First-principles data

When Au3NbSe2Te2 [Cmm2] is calculated with r²SCAN, the computed bandgap energy is 1.0 eV.
We ran evGW@r2SCAN on CdAgGaSe2S [P1] and found that its computed bandgap energy is 1.2 eV.
We ran HSE on BaIn2O4 [P6_322] and found that its computed bandgap energy is 2.8 eV. As measured, BaIn2O4 (monoclinic, P21/c) has a band gap of 2.8 eV (powder, diffuse reflectance).
We ran HSE12 on MgGa [Cmmm] and found that its computed bandgap energy is 0.0 eV.
When In4PAsSb2 [Pmm2] (+0.5% biaxial strain parallel to (001)) is calculated with HSE03, the computed bandgap energy is 0.2 eV.
We ran r2SCAN50 on SiC [Pnnm] (under 6 GPa pressure) and found that its computed bandgap energy is 3.5 eV. In experiments on SiC (phase not stated) at ambient pressure, the band gap is 3.0 eV (298 K).
When NiAu [P4/nmm] is calculated with HSE (remark: doubtful: the cell isn't fully relaxed), the computed bandgap energy is 0.0 eV.
We ran GW (G₀W₀@HSE06) on RbCsZnO2 [I4mm] and found that its computed bandgap energy is 4.4 eV.
When Ga3Al4P7 [R3m] (at the lattice parameters of Ga3Al4As7) is calculated with DFT-LDA, the computed bandgap energy is 1.1 eV.
When white P [P-1] (at 1 GPa) is calculated with HSE06+D3(BJ), the computed bandgap energy is 2.9 eV. As measured, P (fibrous red phosphorus, P-1) at ambient pressure has a band gap of 1.9 eV.
We ran r²SCAN on GeSi3 [P-4m2] (+3% shear strain between [100] and [001]) and found that its computed bandgap energy is 0.4 eV.
We ran HSE on Cu2SnS3 [Cc] (under 6 GPa pressure) and found that its computed bandgap energy is 0.9 eV.